First-principles data

r2SCAN gives trigonal BaCs$_3$F$_9$Mg$_2$ in P$\bar{3}$m1 a density-of-states mass of conduction electrons of 0.48 m_0, an effective density of states in the conduction band at 300 K of 8.2e+18 per cm³, a gap to the next-higher conduction band of 0.48 eV, an effective mass of holes of 4.6 m_0, a m*$_{DOS}$,h of 5.9 m_0 and an effective density of states at the valence band edge at 300 K of 3.6e+20 per cm³.
r2SCAN gives tetragonal GeNi$_2$Y$_5$ in I4/mcm a total magnetic moment per atom of 0.0 μB/atom.
r2SCAN + SOC gives rhombohedral CdF$_8$Tl$_6$ in R$\bar{3}$ a VB spin splitting of 0.00 meV, a valence-band spin-splitting coefficient α of 0.00 eV Å, a CB spin splitting of 0.00 meV and a spin-splitting strength α in the conduction band of 0.00 eV Å.
r2SCAN gives NaSr2 in I4/mmm a density of states at the Fermi energy of 0.75 per eV per atom.
r2SCAN gives monoclinic PdPtSn$_2$Zr$_2$ in Pm a density-of-states mass of conduction electrons of 0.78 m_0, an effective density of states in the conduction band at 300 K of 1.7e+19 per cm³, a gap to the next-higher conduction band of 0.15 eV, an effective mass of holes of 0.82 m_0, a m*$_{DOS}$,h of 2.5 m_0 and an effective density of states at the valence band edge at 300 K of 1e+20 per cm³.
r2SCAN gives orthorhombic Al$_5$Ir$_3$La$_2$ in Ibam a La 5d orbital occupancy per atom of 2.2, a centre of gravity of the occupied La 5d states with respect to the Fermi energy of -2.49 eV, a La 4f orbital occupancy per atom of 0.2, a centre of gravity of the occupied La 4f states with respect to the Fermi energy of -1.81 eV, an Ir 5d orbital occupancy per atom of 8.1 and a centre of gravity of the occupied Ir 5d states with respect to the Fermi energy of -2.67 eV.
r2SCAN predicts that tetragonal BaIn$_2$Mg$_2$ in P4/mmm has a Ba 5p orbital occupancy per atom of 6.0, a centre of gravity of the occupied Ba 5p states with respect to the Fermi energy of -13.87 eV, an In 5s orbital occupancy per atom of 1.5, a centre of gravity of the occupied In 5s states with respect to the Fermi energy of -5.41 eV, an In 5p orbital occupancy per atom of 3.1 and a centre of gravity of the occupied In 5p states with respect to the Fermi energy of -1.77 eV.
r2SCAN gives trigonal As$_2$Pd$_4$Sn$_2$Sr$_3$ in P$\bar{3}$m1 an average Bader volume per Sr atom of 19.3 Å^3, an average Bader volume per Pd atom of 25.9 Å^3, an average Bader volume per Sn atom of 25.2 Å^3 and an average Bader volume per As atom of 28.2 Å^3.
r2SCAN + SOC gives tetragonal F$_5$ORb$_2$Sb in I4mm a VB spin splitting of 0.00 meV and a CB spin splitting of 0.00 meV.
r2SCAN+U gives triclinic F$_6$FeMg in P$\bar{1}$ an atomic volume of 12 Å3/atom.
r2SCAN gives rhombohedral LaPd$_2$Sc in R$\bar{3}$m an absorption cross section per unit volume of a small sphere in water from 400 to 700 nm of 20 μm²/μm³ and an absorption cross section per unit volume of a small sphere in water from 700 to 1350 nm of 5.6 μm²/μm³.
r2SCAN+rVV10 predicts that tetragonal AlTe$_4$Zn$_2$ in P$\bar{4}$2m has a principal component of the electric field gradient at the zinc site of -0.63 ×10²¹ V/m², an EFG asymmetry (Zn) of 0.23, a size of the Zn NMR quadrupolar coupling C$_Q$ of 1.85 MHz, a Zn NQR frequency ν$_{NQR}$ (highest line) of 0.549 MHz, a principal component of the electric field gradient at the aluminum site of 0.37 ×10²¹ V/m² and an EFG asymmetry (Al) of 0.00.
r2SCAN predicts that monoclinic CsGaHO$_{10}$P$_3$ in P2/c has an atomic volume of 14 Å3/atom. In experiments on it, the volume is 14.36 Å³/atom (295 K, diffraction).
HSE06 gives K2Ca2Si2O7 in P-31m a calculated min. direct gap of 6.81 eV and a calculated band gap in the presence of spin-orbit coupling of 6.61 eV.
r2SCAN+rVV10 predicts that trigonal Cl$_6$KNaTa in P$\bar{3}$1c has a m$_e$* in the ab plane of 4.8 m_0 and a m$_e$* along c of 8.2 m_0.
r2SCAN predicts that beta-Li$_2$O$_4$S in P2$_1$/c has a S 3p orbital occupancy per atom of 1.2, a DOS-weighted average of E − E$_{VBM}$ over occupied S 3p states of -5.89 eV, an O 2p orbital occupancy per atom of 5.0 and a DOS-weighted average of E − E$_{VBM}$ over occupied O 2p states of -2.54 eV.
r2SCAN predicts that trigonal Cu$_2$KP$_2$Th in P$\bar{3}$m1 has a DOS at the Fermi level (SOC included) of 0.35 per eV per atom.
r2SCAN gives tetragonal Ca$_2$Ge$_3$Pt$_7$Sc in I$\bar{4}$m2 a density of states at the Fermi energy of 0.29 per eV per atom.
r2SCAN gives monoclinic AlGa$_2$MnSe$_6$ in C2/c an atomic volume of 23 Å3/atom.
r2SCAN predicts that hexagonal AuGeY in P$\bar{6}$2m has a Ge 4p orbital occupancy per atom of 3.3 and a centre of gravity of the occupied Ge 4p states with respect to the Fermi energy of -3.09 eV.
r2SCAN gives triclinic IrRhSe$_6$ in P$\bar{1}$ a CIE L* of 75, a CIELAB red-green coordinate a* of 0.00, a CIELAB b* of 1 and a CIELAB chroma C* of 1.
r2SCAN+rVV10 predicts that hexagonal AuCa$_6$Sb$_2$ in P$\bar{6}$2m has a formation enthalpy of -0.9 eV per atom.
r2SCAN predicts that tetragonal CrNb$_2$Si$_2$ in P4/mbm has a density of states at the Fermi energy of 0.43 per eV per atom.
r2SCAN+rVV10 gives tetragonal Br$_2$CeCs$_2$S$_2$ in I4/mmm a m$_e$* in the ab plane of 45 m_0.